r2SCAN predicts that tetragonal MnNa3P3Sn (#115) has a density of 3.27 g/cm^3, a decomposition energy (negative if stable) of 83 meV atom⁻¹ and an atomization energy per atom of 2.95 eV per atom.
r2SCAN gives cubic gadolinium trihydride a magnetic moment of 1.75 μB per atom.
r2SCAN+U+rVV10 predicts that orthorhombic manganese(II) iodide (#62) has a mean atomic volume of 33.7 Å^3/atom.
HSE06 gives RbGaH2 (I41/amd) a calculated electronic band gap of 0.93 eV.
r2SCAN predicts that Y2NiFeO6 (P21/c) has an energy gain of the FM state over the most stable alternative spin configuration of -31 meV per magnetic atom.
r2SCAN gives tetragonal Nd2O2Sn (#139) an E_form of -2.67 eV per atom.
r2SCAN+U predicts that NiMn2O4 (Imma) has a mean atomic volume of 10.6 Å^3/atom. When NiMn2O4 (Fd-3m) is measured, the volume is 10.77 Å³/atom (diffraction).
r2SCAN gives Ba2LaPaO6 (P21/c) a density of 6.89 g/cm^3, a decomposition energy (negative if stable) of -36 meV atom⁻¹ and an atomization energy per atom of 6.72 eV per atom.
HSE06 predicts that monoclinic Li2O5TiV2 (#12) has a Heyd–Scuseria–Ernzerhof (HSE06) energy gap Eg of 1.32 eV.
r2SCAN+U predicts that monoclinic CoCsF6Fe (#12) has a magnetic moment of 0.22 μB per atom.
r2SCAN gives monoclinic beryllium aluminate (#11) an E_form of -3.15 eV per atom. When BeAl2O4 (Pnma) is measured, the formation enthalpy is -2301 kJ/mol (298 K, Kubaschewski's thermochemical tables).
r2SCAN gives tetragonal GdGe4Ru4Sb2 (#121) a mean atomic volume of 18.6 Å^3/atom.